Benchmark for Sr6Fe(CN2)2N3 (P21212)

### Volume
| source | value | notes |
|---|---|---|
| DFT-r2SCAN | 17.56 Å³/atom | calculated |
| experiment | 17.62 Å³/atom | 295 K, diffraction |